At the MACE-MPA-0+D3(BJ) (machine-learned potential) level, rhombohedral Bi3Sb5 in R3m shows an atomic volume of 32 Å3/atom.
According to PET-OMAD-S (machine-learned potential), high tridymite (silicon(IV) oxide) (-2.4% [11-20] uniaxial strain) has an atomic volume of 17 Å3/atom. As measured, unstrained SiO2 (P63/mmc) has a volume of 15.23 Å³/atom (diffraction).